Calculated properties

Formula, Symmetry, System, observed, Theory, Volume [Å³ per atom]
CuGaSi₂O₆, #146, -, -, r²SCAN, 8.9
TiMoS2Se2, P3m1, +3% uniaxial strain along [11-20], -, rVV10, 20.8
Tl2RuCl2Br4, C2/m, -2.25% biaxial strain in the (010) plane, -, r²SCAN, 28.5
Sr4PBiS, I4mm, -, -, HSE06, 35.3
Pd₂Ni, #62, FM, -, r²SCAN, 13.7
V5WRu4, P4/mmm, -, -, r2SCAN+rVV10, 13.5
Rh₄LiGaGe₂, #123, -, -, PET-OMat-S (machine-learned potential), 13.6
C₈H₂₀Cu₂I₂N₄S₄, #2, -, "volume 12.75 Å³/atom (296 K, diffraction)", r2SCAN+D3(BJ), 12.1